BaGe4O9 (space group P-6c2); DFT (r2SCAN); bulk modulus: 117 GPa
RhCu8 (space group No. 139); DFT (r2SCAN); bulk modulus: 175 GPa
In4AsP3 (space group Amm2); r2SCAN+rVV10; bulk modulus: 68 GPa
CuSnIrS4 (space group P4122); r2SCAN+rVV10; bulk modulus: 102 GPa
Bi4TeSe2 (space group No. 166); r2SCAN+D4; bulk modulus: 35 GPa
LuPtIn (space group No. 189); DFT (r2SCAN); bulk modulus: 118 GPa
YbC6 (space group No. 194); DFT (r2SCAN); bulk modulus: 178 GPa
Na2Zn3Al (space group No. 166); DFT (r2SCAN); bulk modulus: 44 GPa
TaTe4I (space group No. 2); r2SCAN+rVV10; bulk modulus: 21 GPa
Pd2Cu5Ga (space group No. 123); DFT (r2SCAN); bulk modulus: 166 GPa
Sc3As2Se (space group No. 71); DFT (r2SCAN); bulk modulus: 90 GPa
Ti3Nb2B6 (space group No. 65); DFT (r2SCAN); bulk modulus: 248 GPa
La3Cu2Sn2 (space group No. 71); r2SCAN+rVV10; bulk modulus: 63 GPa
Tb2PtCu (space group P21/m); DFT (r2SCAN); bulk modulus: 90 GPa
Ti3InO (space group No. 63); DFT (r2SCAN); bulk modulus: 141 GPa
CaMgPd (space group No. 62); DFT (r2SCAN); bulk modulus: 55 GPa
FeCrTeO6 (space group P42nm); r2SCAN+U; bulk modulus: 212 GPa
Y2Co3Ge5 (space group No. 72); DFT (r2SCAN); bulk modulus: 123 GPa
Ca2NiPd2 (space group No. 71); DFT (r2SCAN); bulk modulus: 78 GPa
BiNbO4 (space group No. 52); DFT (r2SCAN); bulk modulus: 88 GPa
Al2BiP (space group No. 122); r2SCAN+rVV10; bulk modulus: 66 GPa
Mo3Os2C (space group No. 213); DFT (r2SCAN); bulk modulus: 333 GPa
Ag8Cd (space group I4/mmm); DFT (r2SCAN); bulk modulus: 101 GPa
La3YO6 (space group No. 148); DFT (r2SCAN); bulk modulus: 125 GPa
BaSnSb2 (space group No. 140); r2SCAN+rVV10; bulk modulus: 36 GPa
Ca2Pd2Bi (space group No. 127); DFT (r2SCAN); bulk modulus: 62 GPa
wolframite NiWO4; DFT (r2SCAN); bulk modulus: 175 GPa [measured: bulk modulus 137 GPa (monoclinic wolframite, powder, high-pressure synchrotron XRD)]
Li3Mg2Sn3 (space group No. 71); r2SCAN+rVV10; bulk modulus: 41 GPa
marcasite-type NiSe2 (space group Pnnm); DFT (r2SCAN); bulk modulus: 78 GPa
thiospinel CuTi2S4; DFT (r2SCAN); bulk modulus: 99 GPa
CeIr2P2 (space group No. 129); DFT (r2SCAN); bulk modulus: 189 GPa
YFe2B2 (space group No. 139); DFT (r2SCAN); bulk modulus: 142 GPa